Calculated properties

1. Rb2CuBrCl2I (Amm2): HSE (remark: not the ground state) calculated bandgap 1.87 eV
2. YCl3 (P63/m): revM06 calculated bandgap 7.16 eV
3. La4Ir3Ga (Pmm2), at 3 GPa: vdW-DF-cx calculated bandgap 0.00 eV
4. fergusonite cerium niobate: PBEsol+SOC calculated bandgap 0.00 eV; vs experiment: band gap 3.25 eV (monoclinic fergusonite, powder, 300 K, diffuse reflectance)
5. InAl3S4 (P63mc), +1% biaxial strain in the (0001) plane: N12-SX calculated bandgap 2.21 eV
6. Ti4N3O (Cmmm), on the lattice of Ti4C3O: GGA-PBEsol calculated bandgap 0.00 eV
7. C2H3AgClN (P21/m, #11), under 4.5 GPa: r2SCAN+D3(BJ) calculated bandgap 3.15 eV
8. C11H17NO3 (P1), +0.75% uniaxial strain along [001]: DD-r2SCANH calculated bandgap 7.77 eV
9. C1 P4 Si2 (Aea2, #41), strained +5.4% in shear between [010] and [100]: optB88-vdW (remark: doubtful: the gap is so narrow that the bands may be crossed or inverted) calculated bandgap 0.08 eV
10. C2 O1 Zr6 (P42/mnm, #136), in the unit cell of Ti6C2O: r²SCAN calculated bandgap 0.00 eV
11. Fe1 Mn1 Ni1 Pd1 (Pmmm, #47), under 3 GPa: TPSS calculated bandgap 0.00 eV
12. Ni6 Ti7 (R-3m, #166): HISS calculated bandgap 0.00 eV
13. Ta2NbN3 (P-6): TPSS calculated bandgap 0.00 eV
14. nitronium nitrate (nitrogen pentoxide) (P63/mmc, #194), under 1 GPa: rev-vdW-DF2 calculated bandgap 1.02 eV
15. La3FeSn (P4mm): M06-SX calculated bandgap 0.00 eV
16. Al1 Ga3 In2 Se6 (P1, #1), Cm ordering: r2SCAN+D3(BJ) calculated bandgap 1.36 eV
17. I1 Lu3 O4 (P4/mmm, #123): DD-PBE0 calculated bandgap 2.85 eV
18. wurtzite gallium phosphide, strained +4.5% in shear between [1-100] and [0001]: B1WC calculated bandgap 2.06 eV; vs experiment: GaP (P63mc): band gap 2.19 eV (nanostructure, film, 10 K, photoluminescence excitation)
19. kesterite Cu2ZnSnSe4 (I-4), +3% shear strain between [100] and [001]: HSE calculated bandgap 0.74 eV; vs experiment: unstrained Cu2ZnSnSe4 (kesterite, I-4): band gap 1.0 eV (approximate value)
20. Ag2ZnGeS4 (I-42m): HSEsol calculated bandgap 1.62 eV; vs experiment: band gap 2.5 eV (tetragonal)
21. Hf1 S6 Ta1 Zr1, two-dimensional crystal, -1.2% in-plane biaxial strain: r²SCAN calculated bandgap 0.00 eV
22. La2 Sb1 (I4/mmm, #139): PBEsol+SOC calculated bandgap 0.00 eV; vs experiment: band gap 0 eV (a metal, no gap)
23. chalcopyrite magnesium silicon arsenide, strained +0.75% in shear between [100] and [001]: SCAN calculated bandgap 1.49 eV; vs experiment: unstrained MgSiAs2 (I-42d): band gap 1.83 eV
24. H6 Ni1 Pb1 (R-3m, #166): LDA+U calculated bandgap 2.08 eV
25. Ge2 Se1 Te1 (P4/mmm, #123), -0.5% strain applied along the [110] axis: TASK calculated bandgap 0.00 eV
26. Ge2SnTe4 (C2/m), -2.4% biaxial strain in the (001) plane: HSE calculated bandgap 0.00 eV
27. Bi3 Pd8 Sb1 Sr4 (Fmm2, #42), -3% (010) biaxial strain: HSE calculated bandgap 0.00 eV
28. Co2 Ge1 Ni1 Si2 (P4/mmm, #123): r²SCAN calculated bandgap 0.00 eV
29. S1 Se1 Tl4 (C2/m, #12), -0.8% (010) biaxial strain: HSE calculated bandgap 0.00 eV
30. Al5 Fe6 Mn1 (Cmmm, #65): r²SCAN calculated bandgap 0.00 eV
31. Zn2In2As2SeS (Pm): PBE0 calculated bandgap 1.54 eV
32. Cl1 Cu1 S1 Sr1 (P4/nmm, #129): HSE calculated bandgap 2.28 eV